Calculated properties

Crystal  Symmetry  Theory  Incompressibility [GPa]  experiment
TiNbCrN$_3$  P3m1  SevenNet-0 (machine-learned potential)  165  -
CdSnSb2  I-42d  DFT-PBE  36  -
PbSiO$_3$  Pm-3m  DFT-PBE  199  PbSiO3 (P2/c): bulk modulus 52 GPa (synchrotron X-ray diffraction in a diamond anvil cell with helium)
BaPbZr2O6  Pmm2  MACE-MPA-0 (machine-learned potential)  137  -
ScInN$_2$  P3m1  MACE-MPA-0 (machine-learned potential)  110  -
BaGa2  P4/nmm  DFT-r2SCAN  28  -
YInO3  R32  MACE-MPA-0 (machine-learned potential)  144  -
K$_2$TaNbO$_6$  Fm-3m  MACE-MPA-0 (machine-learned potential)  167  -